Calculated properties

compound  symmetry  case  method  remark  result  measured
KAu2PSe4  I222  -  DFT (PBEsol)  doubtful  mean electronic dielectric constant ε∞ 7.915; n∞ (orientational average) 2.813  -
GaAl2N3  P3m1  4.5 GPa  r2SCAN0  -  theoretical smallest direct gap 5.582 eV  GaAl2N3 (alloy, P63mc): band gap = 4.87 eV (film, optical transmittance and reflectance)
TeSeO6  R-3  under uniaxial strain of +2.4% in the [0001] direction, other dimensions fixed  DFT (PBEsol)  without LO-TO splitting  highest Γ-point phonon frequency 708 cm⁻¹  -
ScC2  P6/mmm  -  DFT (PBEsol)  -  D_calc 4.675 g/cm³; average nearest-neighbor distance ⟨dNN⟩ 1.878 angstrom; cell parameter a 2.758 angstrom; lattice parameter c 3.719 angstrom; mean bond length between the C site and its 3 nearest neighbours 1.592 angstrom  -
YAgSn2S4  P2/m  -2% uniaxial strain parallel to [001]  DFT (r2SCAN)  -  d_max from Y to its first coordination shell 2.772 angstrom; average lateral strain 0.789 %  -
CaInSCl  R3m  -  r2SCAN+rVV10  -  lowest q = 0 optical phonon frequency ν_opt (minus sign if imaginary) 61.36 cm⁻¹  -
LuTaSe4  P2/c  -  DFT (r2SCAN)  -  CBM effective mass 1.22 m_0  -
YInS2  R-3m  -  DFT (LDA)  -  formation energy -1.52 eV atom⁻¹  -
In2LuAlSe6  R3  -  DFT (PBEsol)  -  formation energy -0.85 eV atom⁻¹  -
Tl4H2SeSBr2  Pm  -  DFT (LDA)  -  hole effective mass (harmonic mean over directions) 0.350 m_0  -
SiP  P-3m1  -  rev-vdW-DF2  without LO-TO splitting  highest Γ-point phonon frequency 544 cm⁻¹  SiP (Cmc21): highest zone-centre phonon = 554 cm⁻¹ (polarised Raman)
SrZrN2  R-3m  -  DFT (PBEsol)  -  C33 344.6 GPa; C44 107.8 GPa; ν_VRH 0.210; longitudinal wave speed cL in a polycrystal 7.283 km s⁻¹; transverse acoustic velocity vT in polycrystalline form 4.410 km s⁻¹; θD from elastic constants 598.1 K  -